Calculated properties

[PBEsol] AlCu2 (C2/m, no. 12): calculated band-gap energy = 0.00 eV
[optB88-vdW] CdN2Sn (I-42d, no. 122): calculated band-gap energy = 0.00 eV
[OFR2] B2TiW (Amm2, no. 38): calculated band-gap energy = 0.00 eV
[PBEsol] inverse spinel Mg2O4Sn (Imma, no. 74): calculated band-gap energy = 2.66 eV
[LDA] As3GaIn3Sb (Pmm2, no. 25): calculated band-gap energy = 0.00 eV
[N12-SX] ordered Mg0.25Zn0.75O (P-4m2, no. 115), +3% biaxial (001) strain at constant perpendicular cell length: calculated band-gap energy = 2.93 eV; vs observed: Mg0.25Zn0.75O (alloy, P63mc): band gap 3.83 eV (film, optical absorption)
[TM] Au9LiPt2 (P-3m1, no. 164): calculated band-gap energy = 0.00 eV
[PBEsol] In4Ga3Sb7 (R3m): calculated band-gap energy = 0.00 eV
[TASK] Al2S2ClBr (Cm): calculated band-gap energy = 4.88 eV
[DD-r2SCANH] Ga2MgSe4 (P-42m, no. 111): calculated band-gap energy = 2.69 eV; vs observed: Ga2MgSe4 (defect chalcopyrite-like, tetragonal, I-4): band gap 2.96 eV (powder, 300 K, UV-Vis-NIR diffuse reflectance)
[mBEEF] ordered SnS0.5Te0.5 (Cm, no. 8): calculated band-gap energy = 0.31 eV
[PBEsol] AsBi3La6Sb2 (C2, no. 5): calculated band-gap energy = 0.00 eV
[LAK] ordered AlAs0.5Sb0.5 (R3m, no. 160): calculated band-gap energy = 1.01 eV
[HISS+SOC] Al3PtRu2 (Cmmm, no. 65): calculated band-gap energy = 0.00 eV
[PBEsol+D3] GeMgN2 (R-3m, no. 166), under uniaxial strain of -1% in the [11-20] direction: calculated band-gap energy = 2.36 eV; vs observed: GeMgN2 (Pna21): band gap 4.28 eV (film, optical transmittance)
[DD-RSH-CAM] F6NaPtRb (P312, no. 149): calculated band-gap energy = 10.34 eV
[LDA] CCdN2 (R-3m, no. 166), under uniaxial strain of +1.5% in the [1-100] direction: calculated band-gap energy = 2.13 eV
[HSE06] HIOSr (P6_3mc, no. 186): calculated band-gap energy = 4.63 eV
[WC] Al2CuPdTa2 (C2/m, no. 12): calculated band-gap energy = 0.00 eV
[r2SCANh+SOC] O4SnSr2 (Cmce, no. 64), external pressure of 10 GPa: calculated band-gap energy = 5.27 eV; vs observed: O4SnSr2 (Cmce) at ambient pressure: optical gap 4.6 eV (roughly, at an unstated temperature, by optical absorption)
[PBE0] NaIrTe2 (P63/mmc), -0.75% biaxial strain in the (0001) plane: calculated band-gap energy = 1.68 eV
[r2SCAN0] Cl2CsI (R-3m, no. 166): calculated band-gap energy = 4.38 eV
[HSE06+D3] tellurobismuthite (Bi2Te3), under uniaxial strain of -1.2% in the [1-100] direction: calculated band-gap energy = 0.90 eV; vs observed: unstrained Bi2Te3 (trigonal, R-3m): band gap 0.13 eV
[rVV10] ordered Hf0.25Zr0.75Br2 (R3m, no. 160), lattice parameters set to HfZr3Cl8 values: calculated band-gap energy = 0.43 eV